Simulation summary

- Ge3Sn3P2N6 in P-6: PET-MAD-S 1.6 (machine-learned potential) bulk modulus 89 GPa
- SnPtS2Se2 in P2/m, No. 10, freestanding sheet, 2 layers: vdW-DF ionization energy 6.04 eV
- wurtzite InAs in P63mc, No. 186: PBE+D3(BJ) calculated band gap 0.00 eV; vs expt.: InAs (wurtzite, P63mc): band gap 0.44 eV (nanostructure, 300 K, polarized photocurrent spectroscopy)
- InGaAl5As7 in P1, No. 1, neutral V_As (site 7 of 7), 28-atom cell: DFT (PBE) (remark: doubtful) net spin moment of the cell 0.480 μB, largest spin moment on one atom 0.043 μB
- In4ICl3, freestanding sheet: vdW-DF-cx (remark: doubtful) ionization energy 4.92 eV
- Sb2Se3 in Pnma, No. 62, freestanding sheet, 1 layer: PBE+D3(BJ) ionization energy 5.16 eV; vs expt.: Sb2Se3 (orthorhombic, Pbnm setting, Pnma): ionisation energy 5.13 eV ((100) face, XPS valence band edge and secondary electron cut-off)
- rutile SnO2 in P42/mnm: RPBE+D3 volume 12.6 Å³/atom; vs expt.: volume 11.97 Å³/atom (diffraction)
- (100)-oriented TiNiGe2 surface in Pmn21, No. 31, 7.7 Å film: DFT (PBE) density of states within about 0.2 eV of the Fermi level 0.614 states/eV per atom